Simulation summary

## Al2MoSe4 (P1)
r2SCAN+rVV10 results
ΔHf: -0.82 eV/atom

## Y2AlO4 (I4/mmm)
DFT-r2SCAN results
ΔHf: -3.33 eV/atom

## Zn2SiO4 (I-42d)
DFT-r2SCAN results
ΔHf: -2.25 eV/atom
measured: Zn2SiO4 (R-3): formation enthalpy = -1643 kJ/mol, or -2.433 eV/atom (298 K, Kubaschewski's thermochemical tables)

## CsVF3 (P63/mmc)
r2SCAN+U results
ΔHf: -3.05 eV/atom

## ScInN (P4/nmm)
DFT-r2SCAN results
ΔHf: -1.44 eV/atom

## IrSe2 (Pnma), ISPIN = 1
r2SCAN+rVV10 results
ΔHf: -0.41 eV/atom

## CoHfS3 (P-3m1)
r2SCAN+rVV10 results
ΔHf: -1.23 eV/atom

## Ba2SrGe2 (Pnma)
DFT-r2SCAN results
ΔHf: -0.64 eV/atom

## Sc3ZrO (Cm)
DFT-r2SCAN results
ΔHf: -1.26 eV/atom

## NaTiSi2O6 (C2/c)
DFT-r2SCAN results
ΔHf: -2.96 eV/atom

## AcAs (Pm-3m)
r2SCAN+rVV10 results
ΔHf: -1.41 eV/atom

## Ag2PtZrO5 (P21/c)
DFT-r2SCAN results
ΔHf: -1.33 eV/atom